BPN2 [Pmn21] by hybrid DFT (HSE06) => calculated direct band gap 3.31 eV, volumetric mass density 3.17 g/cc, energy relative to competing phases 213 meV/atom
RbGaSbH [P3m1] by hybrid DFT (HSE06) => calculated direct band gap 1.35 eV, volumetric mass density 4.33 g/cc
AgBiCdSe3 [P3m1] by hybrid DFT (HSE06) => calculated direct band gap 0.93 eV
rock salt CaS by hybrid DFT (HSE06) => calculated direct band gap 4.30 eV; vs experimental value: smallest direct gap = 5.34 eV
LiZnPS4 [I-4] by hybrid DFT (HSE06) => calculated direct band gap 3.98 eV
CuZn4AsTe3 [P63mc] by HSE06+D3 => calculated direct band gap 1.30 eV, volumetric mass density 6.00 g/cc
Li7N2H [P-6m2] by hybrid DFT (HSE06) => calculated direct band gap 2.42 eV
RbAu [Fm-3m] by hybrid DFT (HSE06) => calculated direct band gap 2.64 eV
MgSc2S4 [P-3m1] by DFT (r2SCAN) => calculated direct band gap 1.98 eV; vs experimental value: MgSc2S4 (Fd-3m): band gap = 3.0 eV (powder, 300 K, optical)
Zn3Al2Sb2Te3 [P1] by hybrid DFT (HSE06) => calculated direct band gap 2.10 eV
NaOH [Pbcm] by DFT (r2SCAN) => calculated direct band gap 4.33 eV
La2GeI2 [R-3m] by hybrid DFT (HSE06) => calculated direct band gap 0.71 eV